1. MgZnSnO4 (space group Imma, #74): LDA theoretical energy band gap 1.46 eV
2. AlB3N4 (space group Pm, #6), +2% strain along the [100] axis, no transverse cell relaxation: GW (G₀W₀@PBEsol) theoretical direct band gap 4.854 eV
3. Co3Ag (space group I4/mmm), spins ferromagnetic: LAK (remark: doubtful: it includes the strain energy of another functional's geometry) enthalpy of formation 0.36 eV atom⁻¹
4. TiMoN2 (space group P3m1, #156): PET-OMat-S (machine-learned potential) enthalpy of formation -0.81 eV atom⁻¹
5. RuCoNi (space group P2_1/m, #11), biaxial ε_∥ = +0.5%, (100) plane: vdW-DF2 average DOS within approximately ±0.2 eV of the Fermi level 1.439 states/eV per atom, near-E_F spin polarization -16.12 %, highest spin magnetic moment among all atomic sites 1.132 μ_B
6. Si (space group Pm-3m, #221), biaxial ε_∥ = +1%, (111) plane: r2SCAN+D3(BJ) cell volume per atom 15.9 A^3/atom; vs experiment: unstrained Si (Fd-3m): volume 20.02 Å³/atom (300 K, diffraction)
7. MnFeNi2 (space group Cmmm), +2.4% biaxial strain in the (100) plane, other dimensions held: PBEsol average DOS within approximately ±0.4 eV of the Fermi level 1.045 states/eV per atom, highest spin magnetic moment among all atomic sites 2.968 μ_B, E_strain 17.45 meV/atom, average in-plane stress (σ_xx + σ_yy)/2 (tensile > 0) 10.20 GPa
8. Ba2PtAuAs2 (space group P-6m2, #187), biaxial ε_∥ = -0.75%, (11-20) plane: PET-MAD-S 1.6 (machine-learned potential) cell volume per atom 26.4 A^3/atom
9. Ti2Te3 (space group P-31c, #163), -1.6% strain applied along the [0001] axis: r2SCAN a 6.827 Å, cell length c 12.47 Å, crystallographic density D_x 6.313 g/cm³, mean nearest-neighbour distance 2.778 Å, minimum first-shell coordination distance d_min of Ti 2.775 Å, longest Ti bond length in the first coordination shell 2.998 Å
10. HfZrSn2S8 (space group P3m1), +0.8% biaxial strain in the (0001) plane: PBE+D3(BJ) cell volume per atom 22.6 A^3/atom
11. YPtGa (space group P-62m, #189): LDA enthalpy of formation -1.13 eV atom⁻¹
12. Tl2O, 2D sheet, -3% equibiaxial in-plane strain: PBE+SOC EA 3.87 eV
13. GaSi3 (space group Fm-3m, #225): PBE enthalpy of formation 0.47 eV atom⁻¹
14. AgCuAl4 (space group P4/mmm, #123), at a pressure of 2.5 GPa: PBEsol average DOS within approximately ±0.2 eV of the Fermi level 0.277 states/eV per atom
15. LuCo3Pt2Sb (space group R-3m): PBE highest spin magnetic moment among all atomic sites 1.420 μ_B
16. Ni4AgCuSb2 (space group Pm): PET-OMat-S (machine-learned potential) cell volume per atom 14.4 A^3/atom
17. ZrNb2N3 (space group Immm): LDA (VWN) average DOS within approximately ±0.2 eV of the Fermi level 0.389 states/eV per atom
18. Cs4Ge3S3 (space group Fmm2, #42): PET-OMat-S (machine-learned potential) cell volume per atom 38.4 A^3/atom
19. K2AuMnF6 (space group Fm-3m): PBE average DOS within approximately ±0.2 eV of the Fermi level 0.145 states/eV per atom, near-E_F spin polarization 100 %, highest spin magnetic moment among all atomic sites 3.710 μ_B
20. YCoGa5 (space group P4/mmm, #123), biaxial ε_∥ = +3%, (001) plane: PBE a 4.354 Å, cell length c 6.718 Å, crystallographic density D_x 6.472 g/cm³, mean nearest-neighbour distance 2.663 Å, minimum first-shell coordination distance d_min of Co 2.522 Å, longest Co bond length in the first coordination shell 2.522 Å; vs experiment: unstrained YCoGa5 (HoCoGa5 type, P4/mmm): a = 4.218, c = 6.805 Å
21. ordered Sn0.625Si0.375 (space group P1, #1): revTPSS cell volume per atom 25.4 A^3/atom
22. tetragonal LaC2, at a pressure of 8 GPa: SevenNet-0 (machine-learned potential) (remark: without LO-TO splitting) highest-frequency Γ mode without LO–TO splitting 1673 cm^-1
23. hexagonal GaTe: PBE+D3(BJ) elastic modulus C33 36.24 GPa, elastic modulus C44 10.74 GPa, Poisson's ratio (Voigt–Reuss–Hill average) 0.236
24. Sr2MgReS6 (space group Fm-3m, #225), initially in the Fm-3m phase: r2SCAN enthalpy of formation -1.19 eV atom⁻¹
25. ordered Ru2Si0.5Ge0.5 (space group P-6m2, #187): PBE average DOS within approximately ±0.2 eV of the Fermi level 1.299 states/eV per atom, near-E_F spin polarization -33.47 %, highest spin magnetic moment among all atomic sites 0.636 μ_B
26. CdF2, 2D sheet, +1% equibiaxial in-plane strain: PW91 electron effective mass 0.56 m0
27. Fe3PdNi2 (space group C2/m, #12), biaxial ε_∥ = +2%, (001) plane: EAM (force field) cell volume per atom 12.3 A^3/atom
28. BaYAgCuO5 (space group P4mm, #99), biaxial ε_∥ = +1%, (001) plane: PBE a 4.015 Å, cell length c 7.868 Å, crystallographic density D_x 6.255 g/cm³, mean nearest-neighbour distance 2.169 Å, minimum first-shell coordination distance d_min of Y 2.438 Å, longest Y bond length in the first coordination shell 2.441 Å
29. ordered K0.5Na0.5Br (space group P-3m1, #164), in the unit cell of KAgBr2: rSCAN orientationally averaged effective hole mass (harmonic average) 1.141 m0
30. LiCoF4 (space group P21/c), -1% uniaxial strain along [100]: PBE (remark: not the ground state; doubtful: the gap is so narrow that the bands may be inverted) orientationally averaged effective hole mass (harmonic average) 6.967 m0
31. PtP2 (space group C2/c, #15): PET-OMat-S (machine-learned potential) (remark: without LO-TO splitting) highest-frequency Γ mode without LO–TO splitting 470 cm^-1
32. CsCl-type RuSi (space group Pm-3m, #221): PET-OMAD-S (machine-learned potential) Hill shear modulus 113.6 GPa, Young's modulus E in the Hill approximation 295.8 GPa, elastic modulus C11 455.3 GPa, elastic modulus C12 146.8 GPa, elastic modulus C44 92.35 GPa, Poisson's ratio (Voigt–Reuss–Hill average) 0.302